Computed values

We ran B3LYP on cubic nickel(II) oxide (Fm-3m) (remark: without LO-TO splitting) and found that its highest Γ-point phonon frequency is 348 cm^-1. In the lab, NiO (Fm-3m) shows a highest zone-centre phonon of 399 cm⁻¹ (at room temperature, by infrared reflectivity, on a single crystal).
We ran vdW-DF2 on villiaumite (sodium fluoride) (remark: without LO-TO splitting) and found that its highest Γ-point phonon frequency is 246 cm^-1. Measurements on it find a highest zone-centre phonon of 250.5 cm⁻¹.